Computed values

Q: What does r²SCAN+D4 give for half-Heusler TiCoSb (F-43m)?
A: The mean atomic volume is 16.6 Å3/atom.

Q: What does PBE+D3 give for hexagonal Laves phase YOs2?
A: The mean atomic volume is 17.7 Å3/atom.

Task: estimate the revPBE+D3 result for hexagonal ReB2 (P6_3/mmc).
Answer: mean atomic volume 8.9 Å3/atom
Experiment gives it a volume of 9.08 Å³/atom (diffraction).

Q: What does B3LYP give for marcasite-type CrSb2?
A: The mean atomic volume is 24.9 Å3/atom.
In experiments on it, the volume is 22.59 Å³/atom (diffraction).

Task: estimate the PBE0 result for SrGe2 (P-3m1).
Answer: mean atomic volume 25.3 Å3/atom
Measurements on it find a volume of 25.11 Å³/atom (diffraction).

Q: What does optB86b-vdW give for C (Fd-3m)?
A: The mean atomic volume is 5.7 Å3/atom.
When it is measured, the volume is 5.67 Å³/atom (323 K, diffraction).

Q: What does SCAN give for filled skutterudite CeRu4P12?
A: The mean atomic volume is 15.2 Å3/atom.

Task: estimate the rev-vdW-DF2 result for TeI4 (I4_1/amd).
Answer: mean atomic volume 41.7 Å3/atom

Task: estimate the HSE06+D3 result for pyrochlore AgSbO3.
Answer: mean atomic volume 13.3 Å3/atom
Measurements on it find a volume of 13.44 Å³/atom (298 K, diffraction).

Task: estimate the r²SCAN+D3 result for V4O7 (P-1).
Answer: mean atomic volume 9.9 Å3/atom
In the lab, it shows a volume of 9.82 Å³/atom (diffraction).

Task: estimate the r²SCAN result for Tl2Cu2SnS4 (Ibam).
Answer: mean atomic volume 23.0 Å3/atom
As measured, it has a volume of 22.58 Å³/atom (175 K, diffraction).

Q: What does BEEF-vdW give for Ba4Ag3Ge20 (Pm-3n)?
A: The mean atomic volume is 25.4 Å3/atom.
In the lab, it shows a volume of 23.59 Å³/atom (diffraction).

Task: estimate the HSEsol result for Heusler Ni2VSn.
Answer: mean atomic volume 13.3 Å3/atom
Experiment gives it a volume of 13.74 Å³/atom (diffraction).

Q: What does rev-vdW-DF2 give for RbCuZrS3 (Cmcm)?
A: The mean atomic volume is 22.2 Å3/atom.

Q: What does vdW-DF2 give for HfRh (Pm-3m)?
A: The mean atomic volume is 18.6 Å3/atom.
Experimentally, it has a volume of 16.80 Å³/atom (diffraction).

Q: What does PBE+U give for millerite (NiS) (R3m)?
A: The mean atomic volume is 17.9 Å3/atom.
Experiment gives it a volume of 13.96 Å³/atom (diffraction).

Task: estimate the PET-MAD (a learned potential that was trained on r²SCAN), at its own relaxed structure and not DFT's result for B2 TlCl.
Answer: mean atomic volume 28.2 Å3/atom
In the lab, it shows a volume of 29.68 Å³/atom (diffraction).

Q: What does GGA-PBE give for Li2ZnGe (F-43m)?
A: The mean atomic volume is 14.7 Å3/atom.
Experiment gives Li2ZnGe (F-43m) a volume of 14.28 Å³/atom (diffraction).

Task: estimate the SCAN result for skutterudite RhAs3.
Answer: mean atomic volume 18.9 Å3/atom
In experiments on it, the volume is 18.86 Å³/atom (diffraction).

Q: What does r²SCAN give for B1 PbTe?
A: The mean atomic volume is 34.9 Å3/atom.
Experimentally, it has a volume of 29.18 Å³/atom (diffraction).

Task: estimate the HSEsol result for Co2FeGa (Fm-3m).
Answer: mean atomic volume 11.3 Å3/atom
In experiments on Co2FeGa (Fm-3m), the volume is 11.80 Å³/atom (diffraction).

Q: What does RPBE give for hexagonal P4O10 (R3c)?
A: The mean atomic volume is 21.9 Å3/atom.
Measurements on P4O10 (R3c) find a volume of 14.48 Å³/atom (diffraction).

Q: What does LAK give for Lu5Ge3 (P63/mcm)?
A: The mean atomic volume is 23.4 Å3/atom.

Q: What does revPBE give for D022 NbAl3?
A: The mean atomic volume is 16.2 Å3/atom.